Calculations on Ge3Si3N8 (Pm) (under biaxial strain of -0.75% in the (001) plane) with HSE06@PBE yield a theoretical smallest direct gap of 5.033 eV.

With GFN1-xTB (tight binding), we obtain for a 2D sheet of MoWSe4 (uniaxially strained in-plane by +1.5%, normal to a shortest lattice vector, remaining dimensions unchanged) a theoretical smallest direct gap of 1.545 eV.

Calculations on ZnMgGe2O6 (R3) (+2.4% [11-20] uniaxial strain) with mBJ yield a theoretical smallest direct gap of 4.776 eV.

Calculations on InScN2 (P3m1) with BLYP yield a theoretical smallest direct gap of 1.254 eV.

With HSE06@PBE, we obtain for AgLaSeTe (R3m) a theoretical smallest direct gap of 2.638 eV.

Calculations on WZ InAs (fixed InP cell) with GGA-PBE (remark: doubtful: the gap is so narrow that the bands may be crossed or inverted) yield a theoretical smallest direct gap of 0.092 eV. Experiment gives InAs (wurtzite, P63mc) a band gap of 0.48 eV (nanostructure, 10 K, polarized photocurrent spectroscopy).

Calculations on a 2D sheet of MoSe2 with LDA yield a theoretical smallest direct gap of 1.457 eV.

With GW (G0W0 from PBE), we obtain for In4SeS3 (Pm) a theoretical smallest direct gap of 2.025 eV.

Calculations on a 2D sheet of GaSbBr6 (under an in-plane biaxial strain of +6%) with HSE06@PBE yield a theoretical smallest direct gap of 3.153 eV.

Calculations on SnSO5 (Pnma) with HSE06 yield a theoretical smallest direct gap of 2.022 eV.

With HSE06@PBE, we obtain for MoCaSr2O6 (Fm-3m) (pressurized to 2 GPa) a theoretical smallest direct gap of 4.026 eV. In the lab, MoCaSr2O6 (P21/c) at ambient pressure shows an optical gap of 2.7 eV (at room temperature, from the onset of optical absorption).

With HSE06@PBE, we obtain for AlGa2As3 (Cm) a theoretical smallest direct gap of 1.166 eV.

Calculations on SnZrPb2O6 (P4mm) with AM05 yield a theoretical smallest direct gap of 2.626 eV.

Calculations on SrMg2Bi2 (P-3m1) (+2.4% uniaxial strain along [11-20], other dimensions held) with PBE+D3(BJ) yield a theoretical smallest direct gap of 0.406 eV.

With HSE06@PBE, we obtain for tetragonal LaOCl (P4/nmm) (+4.5% biaxial strain in the (100) plane) a theoretical smallest direct gap of 6.630 eV.

Calculations on MoWO6 (Pmm2) with GGA-PBEsol yield a theoretical smallest direct gap of 0.565 eV.